First-principles data

monoclinic germanium dioxide in C2/c by r²SCAN -> static k value 6 [measured: GeO2 (P42/mnm): static permittivity 14.5 (single crystal, in the basal plane, infrared reflectance)]